When thortveitite-type Mg2As2O7 is calculated with a calculation of effective masses (r²SCAN on HSE06's structure, without spin-orbit coupling), the ⟨mh*⟩ is 2.30 mₑ, the electron effective mass for density of states calculations is 0.42 mₑ, the effective electron mass mn* in the direction of lowest mass is 0.38 mₑ, the maximum directional electron effective mass is 0.47 mₑ, the interband spacing to the next-higher band at the electron band edge is 3.61 eV and the density of states effective mass of holes mdh is 3.21 mₑ.
We ran a calculation of effective masses (r²SCAN on HSE06's structure, without spin-orbit coupling) on tetragonal RbSr2Ta3O10 (space group #123) and found that its ⟨mh*⟩ is 3.62 mₑ, its electron effective mass for density of states calculations is 0.87 mₑ, its effective electron mass mn* in the direction of lowest mass is 0.30 mₑ, its interband spacing to the next-higher band at the electron band edge is 0.64 eV, its density of states effective mass of holes mdh is 8.40 mₑ and its minimum eigenvalue of the hole effective-mass tensor is 2.47 mₑ.
We ran a calculation of effective masses (r²SCAN on HSE06+D3's structure, without spin-orbit coupling) on vacancy-ordered double perovskite Cs2PdBr6 and found that its ⟨mh*⟩ is 1.64 mₑ, its electron effective mass for density of states calculations is 1.13 mₑ, its effective electron mass mn* in the direction of lowest mass is 0.57 mₑ, its maximum directional electron effective mass is 0.57 mₑ, its interband spacing to the next-higher band at the electron band edge is 1.02 eV and its density of states effective mass of holes mdh is 6.13 mₑ.
We ran r²SCAN+rVV10, averaged at 300 K on monoclinic GaSe (space group #12) and found that its ⟨mh*⟩ is 0.81 mₑ. In the lab, GaSe (phase not stated) shows a hole mass of 0.5 m_e (density-of-states, approximate value, p-type, Hall constant).
We ran r²SCAN+rVV10, averaged at 300 K on tetragonal RbAgTe (space group #109) and found that its ⟨mh*⟩ is 0.27 mₑ.
We ran r²SCAN+U, averaged at 300 K on NaFeO2 (space group Fd-3m) and found that its ⟨mh*⟩ is 2.68 mₑ.
We ran r²SCAN+D4, averaged at 300 K on 2H-WSe2 (space group P63/mmc) and found that its ⟨mh*⟩ is 0.84 mₑ. Measurements on WSe2 (monolayer, P63/mmc) find a hole mass of 0.45 m_e (monolayer, temperature dependence of Shubnikov-de Haas oscillation amplitude).
When erniggliite (Tl2SnAs2S6) is calculated with r²SCAN, averaged at 300 K, the ⟨mh*⟩ is 1.40 mₑ.
We ran r²SCAN+rVV10, averaged at 300 K on trigonal CaMn2As2 (space group #164) and found that its ⟨mh*⟩ is 0.46 mₑ.
We ran r²SCAN, averaged at 300 K on trigonal Sr2AlSbO6 (space group #164) and found that its ⟨mh*⟩ is 1.57 mₑ.
We ran r²SCAN, averaged at 300 K on Nowotny–Juza LiZnN and found that its ⟨mh*⟩ is 0.87 mₑ.
When monoclinic CaMn2Bi2 (space group #11) is calculated with r²SCAN, averaged at 300 K, the ⟨mh*⟩ is 0.50 mₑ.
When NaCdP (space group Pnma) is calculated with a calculation of effective masses (r²SCAN on HSE06+D3's structure, without spin-orbit coupling), the ⟨mh*⟩ is 0.65 mₑ, the electron effective mass for density of states calculations is 0.10 mₑ, the effective electron mass mn* in the direction of lowest mass is 0.10 mₑ, the maximum directional electron effective mass is 0.13 mₑ, the interband spacing to the next-higher band at the electron band edge is 0.28 eV and the density of states effective mass of holes mdh is 1.10 mₑ.
When rhombohedral PtGeSe (space group #146) is calculated with r²SCAN+rVV10, averaged at 300 K, the ⟨mh*⟩ is 0.35 mₑ.
We ran r²SCAN+rVV10, averaged at 300 K on triclinic Ga3P3Se2S10 (space group #1) and found that its ⟨mh*⟩ is 1.67 mₑ.
We ran r²SCAN, averaged at 300 K on SrSnN2 (space group R-3m) and found that its ⟨mh*⟩ is 0.74 mₑ.
We ran r²SCAN, averaged at 300 K on triclinic Cr2SeS2 (space group #2) and found that its ⟨mh*⟩ is 0.47 mₑ.
We ran r²SCAN, averaged at 300 K on orthorhombic ZnAlAsSe (space group #25) and found that its ⟨mh*⟩ is 0.40 mₑ.
We ran a calculation of effective masses (r²SCAN on HSE06+D3's structure, without spin-orbit coupling) on trigonal CuHf2Se4Br (space group #164) and found that its ⟨mh*⟩ is 4.73 mₑ, its electron effective mass for density of states calculations is 2.15 mₑ, its effective electron mass mn* in the direction of lowest mass is 0.40 mₑ, its interband spacing to the next-higher band at the electron band edge is 0.05 eV, its density of states effective mass of holes mdh is 6.25 mₑ and its minimum eigenvalue of the hole effective-mass tensor is 3.77 mₑ.
We ran r²SCAN, averaged at 300 K on tetragonal Zn4BeO5 (space group #82) and found that its ⟨mh*⟩ is 2.02 mₑ.
When LiScNiSn (space group F-43m) is calculated with r²SCAN+rVV10, averaged at 300 K, the ⟨mh*⟩ is 0.41 mₑ.
We ran a calculation of effective masses (r²SCAN on HSE06's structure, without spin-orbit coupling) on LaTaON2 (space group Imma) and found that its ⟨mh*⟩ is 1.41 mₑ, its electron effective mass for density of states calculations is 0.53 mₑ, its effective electron mass mn* in the direction of lowest mass is 0.14 mₑ, its maximum directional electron effective mass is 4.17 mₑ, its interband spacing to the next-higher band at the electron band edge is 0.12 eV and its density of states effective mass of holes mdh is 1.92 mₑ.
We ran PBEsol, averaged at 300 K on cubic Ge3N4 (space group #220) and found that its ⟨mh*⟩ is 1.84 mₑ.
When orthorhombic Ag2SrGeS4 (space group #23) is calculated with r²SCAN, averaged at 300 K, the ⟨mh*⟩ is 0.46 mₑ.